Compound & Symmetry & System & Functional & Remark & Result & expt. \\
\hline
Ag$_3$In & C2/m & substitutional lead on the indium site, 25% Pb & r²SCAN+D3(BJ) & - & density of states N(E) averaged over approximately E$_F$ ± 0.4 eV 0.278 states/eV per atom & - \\
Zr$_2$Rh$_2$BiSb(11$\bar{2}$0) surface & R3m & 4.5 Å film & revPBE & - & CBM depth below vacuum 3.60 eV & - \\
monoclinic GaAlO3 & C2/m & (100) surface, 11.5 Å film & LDA & - & calculated bandgap 3.25 eV & GaAlO3 (alloy, R-3c): band gap 6.45 eV (film, XPS energy-loss onset) \\
ordered Sn$_{0.5}$Ge$_{0.5}$(100) surface & Pmna & 6.4 Å film, hydrogen-capped & r2SCAN & - & CBM depth below vacuum 3.66 eV & - \\
orthorhombic cesium lead bromide(010) surface & - & 6.8 Å film & HSE06 & - & VBM depth below vacuum 6.50 eV & CsPbBr3 (perovskite, Pnma): ionisation energy 5.5 eV (film, ultraviolet photoelectron spectroscopy) \\
wurtzite zinc oxide(10$\bar{1}$0) surface & P6$_3$mc & 11.4 Å film & PBEsol+D3 & - & VBM depth below vacuum 5.89 eV & ionisation energy 8 eV ((10-10) face) \\
Hf6In5 & P63/mmc & - & PBE & - & ρ$_{calc}$ 10.91 g cm⁻³; mean NN distance 3.011 angstrom; unit-cell edge length a 9.808 angstrom; c 6.012 angstrom; mean bond length at the Hf site for 11-fold coordination 3.134 angstrom & - \\
SrPbHfRuO6 & Pmmm & - & LDA & doubtful: it includes the strain energy of another functional's geometry & ΔE$_f$ -2.65 eV atom⁻¹ & - \\
In$_3$Ga$_3$Se$_4$Te$_2$ & Cm & freestanding sheet, 2 layers & PBE+D3(BJ) & - & mean NN distance 2.560 angstrom; thickness d from the bottommost to the topmost atom 13.88 angstrom; average spacing between adjacent layers 8.338 angstrom & - \\
stannite-type copper zinc germanium sulfide & - & - & PBE & - & electron band mass 0.12 m₀ & - \\
MgZn3O4 & Pm-3m & - & PBEsol & - & volume 9.6 Å^3/atom & - \\
NiAs-type molybdenum mononitride(10$\bar{1}$0) surface & - & 7.5 Å film & PBE & - & density of states N(E) averaged over approximately E$_F$ ± 0.4 eV 0.832 states/eV per atom & - \\
HgZrS$_3$(11$\bar{2}$0) surface & R$\bar{3}$c & 13.2 Å film & PBEsol & - & CBM depth below vacuum 5.27 eV & - \\
rutile zinc fluoride(110) surface & - & 10.2 Å film & PBEsol+D3 & - & CBM depth below vacuum 4.57 eV & - \\
GaAl2P3 & P3m1 & (11-20) surface, 5.8 Å film & PBE & doubtful: it includes the strain energy of another functional's geometry & surface energy 0.90 J/m2 & - \\
In5Ga3N8 & P-4 & - & MACE-MPA-0 (machine-learned potential) & - & polycrystalline shear modulus in the Voigt-Reuss-Hill approximation 58.84 GPa; Hill Young's modulus E$_H$ 153.0 GPa; elastic stiffness c11 177.6 GPa; elastic stiffness c12 105.7 GPa; elastic stiffness c13 104.2 GPa; elastic stiffness c33 166.4 GPa & - \\
YScInN$_3$ & Imm2 & substitutional tin on the indium site, 1 in 5 & PBE & - & unit-cell edge length a 3.332 angstrom; b-axis lattice constant 4.754 angstrom; c 9.944 angstrom; average distance from the dopant site to its 6 nearest neighbors 2.322 angstrom; relative variation of the volume per atom -0.127 % & - \\
AgBiPI(11$\bar{2}$0) surface & R3m & 4.1 Å film & PBEsol & - & CBM depth below vacuum 3.83 eV & - \\
ordered Ga$_{0.75}$Al$_{0.25}$As & Amm2 & neutral interstitial gallium, 32-atom cell, from the pure elements & SevenNet-0 (machine-learned potential) & - & formation enthalpy 1.99 eV & - \\
TaPt$_3$(100) surface & Pmmn & 9.1 Å film & r2SCAN & - & mean NN distance 2.684 angstrom; film thickness (nucleus to nucleus) 6.972 angstrom; smallest interatomic separation 2.621 angstrom & - \\
Sc$_2$AlN$_3$(10$\bar{1}$0) surface & P$\bar{3}$m1 & 5.4 Å film & LDA & - & calculated bandgap 1.75 eV & - \\
Al$_6$PSb$_2$As$_3$ & Pm & - & PET-OMat-S (machine-learned potential) & - & polycrystalline shear modulus in the Voigt-Reuss-Hill approximation 34.69 GPa; Hill Young's modulus E$_H$ 87.61 GPa; highest Γ-point phonon frequency of the simulation cell 388.5 cm⁻¹; E$_{mix}$ (ref. Al$_6$PAs$_5$ and Al$_6$PSb$_5$, both Pm) 26.28 meV/atom; Poisson's ratio (Voigt–Reuss–Hill average) 0.263; H$_V$ (empirical estimate) 5.239 GPa & - \\
Hf$_2$ZrSe$_6$ & P$\bar{3}$m1 & - & HSE06 & - & calculated width of the largest electronic gap close to E$_F$ 0.764 eV; calculated energy separation between the highest filled and lowest empty states 0.764 eV & - \\
WGe$_2$SiO$_8$ & Cmm2 & - & PBE & - & density of states N(E) averaged over approximately E$_F$ ± 0.4 eV 0.238 states/eV per atom & - \\